Calculated properties

At the derived from r2SCAN and from AFQMC on cohesion (with the RPA's size correction) level, zinc-blende BeO shows a cohesive energy by AFQMC per volume of 0.899 eV/Å³.
According to r2SCAN+U, monoclinic AgKO6V2 in C2/c has a volume of 16.3 Å³ per atom.
At the r²SCAN level, tetragonal GeRu4SiTi2 in P4/mmm shows an energy of formation of -0.86 eV per atom.
At the r2SCAN+U level, orthorhombic FeHgO6Pt2 in Cmmm shows a density of 10.28 g/cm³ and an energy above competing phases of 206 meV/atom.
At the r²SCAN level, orthorhombic Ge2LuRh in Immm shows a volume of 18.2 Å³ per atom.
According to r²SCAN, VCrB2 in Amm2 has a density of 6.03 g/cm³, an energy above competing phases of 1 meV/atom, a cohesive energy of 5.80 eV/atom and a states at Fermi level of 0.55 per eV per atom.
At the r2SCAN+U level, Fe2P2O7 in Pmn21 shows a largest atomic moment of 3.33 μB, a magnetisation of 0.00 T and a lead of parallel spins over the best other order of -5 meV per magnetic atom.
At the r²SCAN level, tetragonal BaFe2P2 in I4/mmm shows a largest atomic moment of 2.55 μB, a magnetisation of 0.00 T, a size of the spin polarisation at Fermi level of 0.0 % and a lead of parallel spins over the best other order of -205 meV per magnetic atom.
At the HSE level, BaMgZnP2 in P3m1 shows a volume of 23.6 Å³ per atom.
According to r2SCAN+U, cubic Al3Cr2O12Y3 in Ia-3d has a shear modulus of 99.6 GPa and a Young's modulus of 253 GPa.
At the r2SCAN+rVV10 level, cubic Pb3S4Sr in Pm-3m shows a calculated band gap of 0.69 eV.
At the r2SCAN+U level, monoclinic Cs5F11V3 in C2/m shows a net moment of 0.00 μB per atom.
At the BEEF-vdW against the same structure level, cubic Al2CaO4 in Fd-3m (compare: structure) shows an energy in BEEF-vdW above the lower structure in its try's report of 114 meV per atom.
According to r2SCAN+D4, triclinic Si3H3OBr7·2H2O in P1 (non-spin-polarized) has a density of 2.77 g/cm³.
At the r2SCAN+rVV10 level, trigonal Cl7Cr3S in P3m1 (remark: the magnetic order is undecided) shows a largest atomic moment of 2.73 μB, a magnetisation of 0.45 T and a lead of parallel spins over the best other order of 0.0 meV per magnetic atom.
According to r2SCAN+U, double perovskite FeO6SbSr2 in P21/c has a net moment of 0.00 μB per atom.
At the HSE level, tetragonal Ag2LiPS4 in I-42m shows a calculated band gap of 2.77 eV.
At the DD-r2SCANH level, monoclinic Li2O3Si in C2/c shows an excess of the least direct gap over the band gap by DD-r2SCANH of 0.28 eV.
According to r²SCAN, TiAl3-type Pd3V(112) surface has a work function of 4.73 eV.
According to r²SCAN, orthorhombic C4FeSc3 in Immm has a volume of 11.2 Å³ per atom. In the lab, it shows a volume of 11.16 Å³/atom (293 K, diffraction).
At the r²SCAN level, orthorhombic AgKLa2Se4 in Imma shows a density of 5.20 g/cm³, an energy above competing phases of 90 meV/atom and a cohesive energy of 4.44 eV/atom.
At the HSE level, SrCu2P4 in I4/mmm shows a calculated band gap of 0.00 eV.
At the r²SCAN level, triclinic CaHfLu2O6 in P-1 shows an energy of formation of -3.65 eV per atom.
At the r2SCAN+rVV10 level, monoclinic FGaO4S in Cm shows an energy of formation of -1.88 eV per atom.